Computed values

crystal	space group	system	functional	remark	result	lab value
Si3Ge2Sn	#156	+1% biaxial strain in the (0001) plane	PET-MAD-S 1.6 (machine-learned potential)	-	average volume per atom 23.6 Å3/atom	-
SnSi2GeO8	#1	-	AM05	doubtful	directionally averaged hole effective mass (harmonic mean) 2.781 mₑ	-
rock-salt indium mononitride	#225	-	DFT (PBE)	-	VRH shear modulus G 95.68 GPa; E_Hill 239.5 GPa; C11 252.9 GPa; C12 114.5 GPa; C44 118.9 GPa; Hill-averaged Poisson ratio 0.252	-
InHF2	P4/mmm	-	HSEsol	-	calculated E_gap 2.33 eV	-
Mn2PF	#166	-	DFT (PBE)	-	ΔE_f -0.74 eV/atom	-
Y2O2Se (yttrium oxyselenide)	#164	-	DFT (PBE)	-	lowest zone-center optical phonon frequency (negative if imaginary) 133.4 cm-1; average high-frequency dielectric constant 5.540	-
InYAl2N4	#111	-	DFT (PBEsol)	-	average electron effective mass 0.22 mₑ	-
ordered AlSe0.5S0.5	#156	+4.5% biaxial strain in the (0001) plane	PBE+D3(BJ)	-	average volume per atom 24.4 Å3/atom	-
YLu3Ni4Sb4	P-43m	at 9 GPa	HSE03	-	calculated E_gap 0.30 eV	-
Bi2Te2Se	#160	-1.6% uniaxial strain along [1-100]	PBE+D3(BJ)	-	average volume per atom 31.5 Å3/atom	-
TaAs2 (tantalum diarsenide)	#139	-	vdW-DF-C09	-	ΔE_f -0.25 eV/atom	-
gamma-gallium monoselenide	#160	-	rev-vdW-DF2	-	lowest zone-center optical phonon frequency (negative if imaginary) 53.50 cm-1	-
KAs4O6I	#191	+1% biaxial strain in the (0001) plane	DFT (PBEsol)	-	average volume per atom 18.8 Å3/atom	unstrained KAs4O6I (P6/mmm): volume = 18.35 Å³/atom (diffraction)
2H-TaS2	P63/mmc	-	PBE+D3(BJ)	without LO-TO splitting	top zone-centre optical mode 397 cm-1	highest zone-centre phonon = 404 cm⁻¹ (2H, single crystal, 300 K, Raman spectroscopy)
Bi2SbGaTe6	#8	+1.5% biaxial strain in the (100) plane	rev-vdW-DF2	-	average volume per atom 32.9 Å3/atom	-
LaRu3GeSi	#191	-	r2SCAN meta-GGA	-	D(E) averaged from about 0.4 eV below to about 0.4 eV above E_F 0.801 states/eV per atom	-
wurtzite tin monocarbide	#186	-	DFT (PBE)	-	average volume per atom 16.4 Å3/atom	-
Pb3ZrTi2O9	#25	-	GLLB-SC	doubtful	directionally averaged hole effective mass (harmonic mean) 0.617 mₑ	-
Sr2HfTiO6	#38	-1.5% biaxial strain in the (001) plane	r2SCAN meta-GGA	-	average volume per atom 12.9 Å3/atom	-
ε-tantalum(III) nitride	#189	-	r2SCAN+SOC	-	calculated E_gap 0.00 eV	band gap = 0 eV (ε, hexagonal, a metal, no gap)
InGaAl3P5	#44	-	DFT (PBEsol)	-	ΔE_f -0.45 eV/atom	-
Ca4SbB3O10	#8	-	DFT (PBE)	-	average volume per atom 13.1 Å3/atom	-
TiWN2	#156	-	MS2	doubtful: it includes the strain energy of another functional's geometry	relative energy taking the P-6m2 atomic ordering with 8% unlike-species pairs as zero -103.9 meV/atom	-
LaSb5O12	#166	-	DFT (PBEsol)	-	calculated direct band gap 3.314 eV	-
TiAsCl	#156	-	HSE06 hybrid DFT	-	calculated direct band gap 1.658 eV	-
Ba2FeNbO6 (barium ferroniobate)	#123	-	DFT (PBEsol)	not the ground state	length of lattice vector a 3.983 angstrom; cell length c 8.204 angstrom; density 6.626 g/cm^3; avg. NN distance r_NN 2.132 angstrom	-
Ti2SiGeN4O2	P1	-	PBE0	-	calculated E_gap 4.54 eV	-
Y3Sc2AlN6	P3m1	-2% biaxial strain in the (0001) plane	DFT (PBE)	-	length of lattice vector a 3.235 angstrom; cell length c 16.19 angstrom; density 5.293 g/cm^3; avg. NN distance r_NN 2.281 angstrom; smallest first-neighbour distance of yttrium 2.366 angstrom; longest Y–X distance (X = first-shell neighbor) 2.377 angstrom	-
ordered Ge0.125Si0.875	#38	-	DFT-LDA	-	ΔE_f 0.01 eV/atom	-
SnSi2O6	#5	on the lattice of GeSi2O6	DFT (PBEsol)	-	avg. NN distance r_NN 1.659 angstrom; average of the 4 shortest interatomic distances from the Sn site 1.933 angstrom	-
KBiZr2O6	#38	-	DFT (PBE)	-	calculated direct band gap 4.010 eV	-
In2SbCl	Pmn21	+2% uniaxial strain along [010]	PBE+D3(BJ)	-	calculated E_gap 0.26 eV	-